{"compound": "half-Heusler AlLiSi", "method": "HSE06", "calculated bandgap energy [eV]": 0.5}
{"compound": "RaSrO2", "space_group": "R-3m", "method": "HSE06", "calculated bandgap energy [eV]": 3.8}
{"compound": "Zr3SiO8", "space_group": "I-42m, No. 121", "method": "HSE06", "calculated bandgap energy [eV]": 5.7}
{"compound": "Ga3Fe2Mn4", "space_group": "P-3m1, No. 164", "method": "r2SCAN", "calculated bandgap energy [eV]": 0.0}
{"compound": "NbTa15Sr8O48", "space_group": "P1, No. 1", "method": "r2SCANh", "calculated bandgap energy [eV]": 4.6}
{"compound": "BaSb3", "space_group": "C2/m", "method": "r2SCAN+rVV10", "calculated bandgap energy [eV]": 0.0}
{"compound": "Mg2Hg2Te3Se", "space_group": "C2", "method": "HSE06", "calculated bandgap energy [eV]": 1.5}
{"compound": "In16Ca7SrO32", "space_group": "P-43m, No. 215", "method": "r2SCANh", "calculated bandgap energy [eV]": 3.4}
{"compound": "Nb8AlPr7O32", "space_group": "C2, No. 5", "method": "HSE06", "remark": "4f levels left out", "calculated bandgap energy [eV]": 5.2}
{"compound": "zinc-blende InP", "space_group": "F-43m, No. 216", "method": "HSE06+D3", "calculated bandgap energy [eV]": 1.6, "experiment": "band gap = 1.29 eV (zinc-blende)"}
{"compound": "Ti2HfO6", "space_group": "C2/m, No. 12", "method": "HSE06", "calculated bandgap energy [eV]": 4.7}
{"compound": "RuGd3O7", "space_group": "Cmcm, No. 63", "method": "HSE06", "calculated bandgap energy [eV]": 2.2}
{"compound": "Ba16O15Te", "space_group": "Im-3m, No. 229", "method": "r2SCAN0", "calculated bandgap energy [eV]": 3.8}
{"compound": "BeCu2SiTe4", "space_group": "I-42m, No. 121", "method": "HSE06", "calculated bandgap energy [eV]": 0.8}
{"compound": "ZnCsP", "space_group": "P6_3/mmc, No. 194", "method": "HSE06", "calculated bandgap energy [eV]": 1.1}
{"compound": "K3GeTe3", "space_group": "C2/m, No. 12", "method": "HSE06", "calculated bandgap energy [eV]": 1.9}
{"compound": "TlKGeTe5", "space_group": "I4/mcm, No. 140", "method": "r2SCAN", "calculated bandgap energy [eV]": 0.1}
{"compound": "TiAl8Ge7O28", "space_group": "P1, No. 1", "method": "HSE06", "calculated bandgap energy [eV]": 5.7}
{"compound": "Zn2SnSiN4", "space_group": "Pc", "method": "HSE06", "calculated bandgap energy [eV]": 2.9}
{"compound": "Cu3TaTe4", "space_group": "P-43m", "method": "HSE06", "calculated bandgap energy [eV]": 1.9}
{"compound": "InCuTe2", "space_group": "I-42d, No. 122", "method": "HSEsol", "calculated bandgap energy [eV]": 1.1, "experiment": "band gap = 1.06 eV"}
{"compound": "TiVO3", "space_group": "R-3", "method": "r2SCAN+U", "calculated bandgap energy [eV]": 1.0}
{"compound": "AgAsS", "space_group": "Pnma", "method": "HSE06", "calculated bandgap energy [eV]": 0.6}
{"compound": "TiZrTe3", "space_group": "P2_1/m, No. 11", "method": "r2SCAN+rVV10", "calculated bandgap energy [eV]": 0.0}
{"compound": "GaIn16Sc15O48", "space_group": "R3, No. 146", "method": "r2SCANh", "calculated bandgap energy [eV]": 4.6}
{"compound": "Cd5Se4S", "space_group": "P3m1, No. 156", "method": "HSE06", "calculated bandgap energy [eV]": 1.5}
{"compound": "Ag4TeSe5", "space_group": "P-1", "method": "HSE06", "calculated bandgap energy [eV]": 0.8}
{"compound": "Ga2AlSb3", "space_group": "I-4m2", "method": "HSE06", "calculated bandgap energy [eV]": 1.2}
{"compound": "Th5Ge3", "space_group": "P6_3/mcm, No. 193", "method": "r2SCAN+rVV10", "calculated bandgap energy [eV]": 0.0}
{"compound": "TiGdSbO6", "space_group": "Pna2_1, No. 33", "method": "HSE06", "calculated bandgap energy [eV]": 4.5}
{"compound": "Na5P3O10·6H2O", "space_group": "P-1, No. 2", "method": "GW (G0W0 from r2SCAN)", "calculated bandgap energy [eV]": 8.5}
{"compound": "SnHgCu2Se2S2", "space_group": "C2, No. 5", "method": "HSE06", "calculated bandgap energy [eV]": 0.6}